- CuSn₂As₃(010) (Cc): r²SCAN surface energy 0.64 J/m²
- MgNiAl₃ (P2₁/m): r²SCAN energy of formation -0.30 eV per atom
- lead tetraborate (Pmn2₁): HSE06 computed least direct gap 6.29 eV, computed band gap with spin-orbit coupling 5.06 eV, density 5.86 g/cm³, energy above competing phases -35 meV/atom [experiment: density = 5.85 g/cm³]
- MoPd₃ (R-3m): r²SCAN phonon-limited resistivity at 300 K along the best direction in r2SCAN, with any correction for spin-orbit coupling 12.63 μΩ cm
- SiTeS (P2₁/c): BSE on r²SCAN linear dichroism of the S K edge 0.31 Mb, depth of the S K edge's first peak under the conduction band by the Bethe-Salpeter equation 1.0 eV
- Mg₂CoNb₂O₈ (C2/c): r²SCAN shear modulus 67 GPa, Young's modulus 176 GPa
- Sc3Pd4Ge4 (Immm): r²SCAN+rVV10 shear modulus 65 GPa, Young's modulus 169 GPa
- sodium triniobate (P2₁/c): r²SCAN volume 12.2 Å³ per atom [experiment: NaNb3O8 (Pmmn): volume = 14.05 Å³/atom (diffraction)]